DFT results

Task: estimate the HSE06 hybrid DFT result for triclinic Au2Mo2O7 (space group P-1, #2) (same cell size and shape as Ag2Mo2O7) (remark: doubtful: a control may not isolate what it is meant to, or may not be quite as described).
Answer: theoretical energy band gap 2.3 eV

Q: What does N12 give for monoclinic C7H8Se (space group P2_1, #4)?
A: The theoretical energy band gap is 3.2 eV.

Q: What does r2SCAN meta-GGA give for trigonal HfPt2S2Se4 (space group P3m1, #156) ((0001) plane strained biaxially by -0.8%)?
A: The theoretical energy band gap is 0.6 eV.

Task: estimate the HSE06 hybrid DFT result for hexagonal YSF (space group P6_3/mmc, #194).
Answer: theoretical energy band gap 3.6 eV

Q: What does LMBJ give for KGaSiS4 (space group C2)?
A: The theoretical energy band gap is 4.0 eV.

Task: estimate the HSE06 hybrid DFT result for triclinic Al2SSeTe (space group P1, #1) (P1 ordering, 52% unlike pairs).
Answer: theoretical energy band gap 2.5 eV

Q: What does HSE06 hybrid DFT give for monoclinic RbKMg2BiSb (space group C2, #5)?
A: The theoretical energy band gap is 1.4 eV.

Task: estimate the WC result for Ca6HfS8 (space group Fm-3m) (+3% uniaxial strain along [111]).
Answer: theoretical energy band gap 2.1 eV

Task: estimate the r2SCAN meta-GGA result for triclinic Al3B3N3P2As (space group P1, #1).
Answer: theoretical energy band gap 0.3 eV

Measurements on BiSb3Te6 (alloy, R-3m) find a band gap of 0.17 eV (FTIR absorption edge).
Q: What does r2SCAN meta-GGA give for monoclinic BiSb3Te6 (space group C2/c, #15)?
A: The theoretical energy band gap is 0.0 eV.

Q: What does MS2 give for cubic Sr3SiS (space group Pm-3m, #221)?
A: The theoretical energy band gap is 0.4 eV.

Q: What does DFT (PBEsol) give for orthorhombic SrLaVO4 (space group Cmcm, #63)?
A: The theoretical energy band gap is 0.0 eV.

Task: estimate the r²SCAN+D3(BJ)+SOC result for triclinic C4H9NO2Se (space group P-1, #2) (under uniaxial strain of -0.5% in the [010] direction).
Answer: theoretical energy band gap 4.3 eV

Q: What does evGW0@r²SCAN give for MgPbSnS3 (space group P3m1)?
A: The theoretical energy band gap is 0.6 eV.

Q: What does HISS give for SnF2 (space group P4/nmm) (on the lattice of PbF2)?
A: The theoretical energy band gap is 4.7 eV.

Task: estimate the DD-r²SCANH result for C3H20N4O10 (space group Fmm2).
Answer: theoretical energy band gap 9.3 eV

As measured, Al (Fm-3m) at ambient pressure has a band gap of 0 eV (a metal, no gap).
Q: What does GW (G₀W₀@PBEsol) give for cubic Al (space group Fm-3m, #225) (at 5 gigapascals)?
A: The theoretical energy band gap is 0.0 eV.

Q: What does DFT (PBEsol) give for tetragonal Pd5Cu3 (space group P4/mmm, #123) (strained +1.5% in shear between [100] and [001])?
A: The theoretical energy band gap is 0.0 eV.

Task: estimate the HSE06 hybrid DFT result for CdHg2Zn2Te5 (space group R3m).
Answer: theoretical energy band gap 0.7 eV

Task: estimate the r2SCAN meta-GGA result for tetragonal MoMnPt4Al2 (space group P4mm, #99).
Answer: theoretical energy band gap 0.0 eV

Task: estimate the r2SCAN meta-GGA result for trigonal Sc3VC2P2 (space group P-3m1, #164).
Answer: theoretical energy band gap 0.0 eV

Task: estimate the rVV10 result for triclinic C10H14O4Pt (space group P-1, #2) ((001) plane strained biaxially by +0.5%).
Answer: theoretical energy band gap 2.2 eV

Task: estimate the DFT (PBEsol) result for Ac2SH4 (space group R-3m).
Answer: theoretical energy band gap 2.4 eV

Experimentally, unstrained LuCoGa5 (P4/mmm) has a band gap of 0 eV (a metal, no gap).
Task: estimate the DFT (PBEsol) result for LuCoGa5 (space group P4/mmm) (+0.8% uniaxial strain along [110]).
Answer: theoretical energy band gap 0.0 eV

Q: What does HSE06 hybrid DFT give for tetragonal Ni12AlP3 (space group P4/mmm, #123)?
A: The theoretical energy band gap is 0.0 eV.

Task: estimate the B1WC result for rhombohedral ordered Cd0.75Zn0.25S (space group R-3m, #166) (at 4 gigapascals).
Answer: theoretical energy band gap 1.0 eV

Q: What does r2SCAN meta-GGA give for tetragonal RbSbV2O6 (space group I-42m, #121) (at 3 gigapascals)?
A: The theoretical energy band gap is 0.0 eV.

Task: estimate the HSE06 hybrid DFT result for Zr3Te4 (space group R-3m).
Answer: theoretical energy band gap 0.0 eV

Q: What does HSE06 hybrid DFT give for tetragonal SrC4O4 (space group I4_1/amd, #141)?
A: The theoretical energy band gap is 5.6 eV.

Q: What does HSE06+D3(BJ) give for C5H8NO3PS (space group P21/c) (at 1.5 GPa)?
A: The theoretical energy band gap is 3.7 eV.

Q: What does vdW-DF3-opt2 give for SrTiH4 (space group R-3m) (at 4 GPa)?
A: The theoretical energy band gap is 0.0 eV.

As measured, ZnSnO3 (R-3) has an optical gap of 3.7 eV (at an unstated temperature, by optical absorption).
Task: estimate the r²SCANh result for tetragonal ZnSnO3 (space group P4/mbm, #127).
Answer: theoretical energy band gap 1.8 eV